First-principles data

## Fr5BrClI3 in No. 1, P1 configuration, 40% heteroatomic pairs
PET-MAD-S 1.6 (machine-learned potential) results
average volume per atom: 55.6 Å3/atom

## C6H12N2Te4Sn in No. 15
r²SCAN+rVV10 results
average volume per atom: 14.9 Å3/atom

## CaNbVO6 in No. 1
MACE-MPA-0 (machine-learned potential) results
average volume per atom: 13.6 Å3/atom

## Cr3B4 in No. 71
PET-MAD-S 1.6 (machine-learned potential) results
average volume per atom: 7.8 Å3/atom
experiment: volume = 8.20 Å³/atom (diffraction)

## MnFe3PtNi in No. 25, under an applied pressure of 5 GPa
PET-OMat-S (machine-learned potential) results
average volume per atom: 11.3 Å3/atom

## ZrMn6GaSn5 in No. 187
DFT (PBEsol) results
average volume per atom: 16.2 Å3/atom

## Y4Pt3Ga in Pmm2, -1% biaxial strain in the (001) plane
HISS+SOC results
average volume per atom: 22.3 Å3/atom

## WNb3S4Se2Te2 in No. 156
r²SCAN+D3(BJ) results
average volume per atom: 21.4 Å3/atom